Within SCAN+rVV10, PbCd2Se2Te (space group P3m1) is found to have a mean atomic volume of 26.1 Å³ per atom.
Ag6Au2In (space group Immm) was studied in r2SCAN+rVV10, where its mean atomic volume equals 17.4 Å³ per atom.
Within rigid-ion Morse (force field), orthorhombic ZrCaO$_3$ (space group Pnma) (+0.8% uniaxial strain along [010]) is found to have a mean atomic volume of 13.0 Å³ per atom. In experiments on unstrained ZrCaO3 (Pnma), the volume is 12.87 Å³/atom (diffraction).
Within PBEsol, Co$_3$MoSi$_4$ (space group R3) is found to have a mean atomic volume of 11.7 Å³ per atom.
Within HSEsol, ordered Ta$_{0.5}$Nb$_{0.5}$Pd$_2$ (space group Cmmm) (-2% biaxial strain in the (001) plane) is found to have a mean atomic volume of 15.0 Å³ per atom.
Cr2BiTe6 (space group P-31m) (spins ferromagnetic) was studied in LDA, where its mean atomic volume equals 26.4 Å³ per atom.
Mo$_2$Ti$_3$C$_2$N$_3$ (space group R3m) (at 5 GPa) was studied in BEEF-vdW, where its mean atomic volume equals 9.9 Å³ per atom.
Within r2SCAN+rVV10, Cr2S3Se (space group P3m1) is found to have a mean atomic volume of 17.1 Å³ per atom.